DFT results

When LuIrAl (P-62m) (on the lattice of UIrAl) is calculated with HSE06, the theoretical bandgap energy is 0.00 eV. We ran PBEsol on monoclinic Co2IrPd (P21/m) and found that its total magnetic moment per atom is 1.01 μB/atom. When tetragonal LuN2Zr (P4/mmm) is calculated with AM05, the lowest zone-center optical phonon frequency (negative if imaginary) is 177.9 cm⁻¹. We ran HSE06+D3 on CCl3F3Ge (C2/m) (+3% uniaxial strain along [100]) and found that its volume is 23.3 Å³/atom. We ran MEAM (force field) on hexagonal CoCu (P-6m2) (at p = 2 GPa) and found that its relative enthalpy ΔH vs. the P3m1 polymorph is 56.16 meV/atom. We ran r²SCAN on monoclinic Cd2O8Sn3 (C2/m) and found that its formation enthalpy is -1.68 eV/atom. We ran HISS on orthorhombic Au4Cu3Ru (Pmmm) and found that its near-Fermi-level density of states (DOS, window half-width ≈ 0.2 eV) is 0.246 states/eV per atom. We ran PET-MAD-S 1.6+D3(BJ) (machine-learned potential) on ZrICl (P-1) and found that its formation enthalpy is -1.62 eV/atom. We ran HSE06 on Ca2CPNIBr (Pm) and found that its theoretical E_g^dir is 3.699 eV. When tetragonal BaN2Zr (P4/nmm) is calculated with DSH, the theoretical bandgap energy is 2.35 eV. In the lab, BaN2Zr (P4/nmm) shows a band gap of 1.97 eV (polycrystal, optical absorption edge). When CBr3F (Pnma) is calculated with r²SCAN+D3(BJ), the volume is 26.1 Å³/atom. We ran LDA on monoclinic C2I4O2Pt2 (C2/c) (at p = 2 GPa) and found that its theoretical E_g^dir is 1.434 eV. We ran HSE06 on tetragonal Al2FeIr2MnTa2 (P-4m2) and found that its formation enthalpy is -0.54 eV/atom. We ran HSE06 on Cu3AgGa2Al2Te8 (C2) (-0.8% biaxial strain in the (001) plane) and found that its unit-cell parameter a is 8.510 Å, its lattice parameter b is 12.33 Å, its unit cell dimension c is 8.631 Å, its crystal density is 5.549 g/cm^3, its mean nearest-neighbour distance is 2.608 Å and its shortest bond length from Te to its first coordination sphere is 2.569 Å. When monoclinic B2CoO6Sr2 (C2/m) is calculated with PBEsol, the maximum local spin moment is 2.587 μB. We ran N12-SX on a 2D slab of FIPb and found that its ionization energy is 7.03 eV. When tetragonal B4CrCuNb4 (P4/m) is calculated with PET-OMat-S (machine-learned potential), the G_Hill is 158.6 GPa, the modulus of elasticity (Hill average) is 390.8 GPa, the elastic tensor component C11 is 407.8 GPa, the elastic tensor component C12 is 149.0 GPa, the elastic tensor component C13 is 165.0 GPa and the elastic tensor component C33 is 413.3 GPa. When tetragonal Ag4Bi3Ca4Sb (I4mm) is calculated with LDA, the near-Fermi-level density of states (DOS, window half-width ≈ 0.4 eV) is 0.115 states/eV per atom. When KReBr6 (R-3) (-3% biaxial strain in the (0001) plane) is calculated with AM05, the near-Fermi-level density of states (DOS, window half-width ≈ 0.2 eV) is 0.612 states/eV per atom, the spin polarization near the Fermi level is 99.77 % and the maximum local spin moment is 1.534 μB. When orthorhombic NbTe8Ti2W (Pmm2) is calculated with rev-vdW-DF2, the volume is 26.6 Å³/atom. When orthorhombic AlAu (Cmcm) is calculated with SG4, the volume is 16.5 Å³/atom. When B2 AsNp is calculated with rVV10, the volume is 22.4 Å³/atom. Experimentally, AsNp (Fm-3m) has a volume of 24.67 Å³/atom (diffraction). When LaYCu2O4 (P-3m1) is calculated with r²SCAN, the volume is 16.7 Å³/atom. We ran PBEsol+D3(BJ) on zinc-blende BeS (F-43m) (-1% biaxial strain in the (001) plane) and found that its hole conductivity effective mass (directional harmonic mean) is 0.458 mₑ, its E_strained − E_unstrained is 1.738 meV/atom and its half-trace of the in-plane stress tensor (compression negative) is -1.814 GPa. When monoclinic CrTe4Ti2 (C2/m) (parallel (FM) spin order) is calculated with PBEsol, the volume is 22.6 Å³/atom. We ran PET-MAD-S 1.6 (machine-learned potential) on rhombohedral Br6TiZn (R-3) and found that its volume is 26.4 Å³/atom. We ran r²SCAN on D03 Fe3Ge (spin polarisation off) and found that its volume is 10.9 Å³/atom. Measurements on Fe3Ge (P63/mmc) find a volume of 12.21 Å³/atom (diffraction). We ran r²SCAN on monoclinic Co3FePt (P21/m) (at p = 12 GPa) and found that its volume is 11.5 Å³/atom. When orthorhombic Si5Sn (Cmmm) is calculated with AM05, the near-Fermi-level density of states (DOS, window half-width ≈ 0.2 eV) is 0.464 states/eV per atom. We ran PET-MAD-S 1.6+D3(BJ) (machine-learned potential) on monoclinic PdPt5S12 (C2/m) and found that its volume is 18.8 Å³/atom. We ran PBEsol on rhombohedral AgAs2K4Rb (R-3m) and found that its volume is 32.1 Å³/atom. When orthorhombic Ag3Cu2Sn (Cmmm) is calculated with PBEsol, the bulk modulus K is 118 GPa.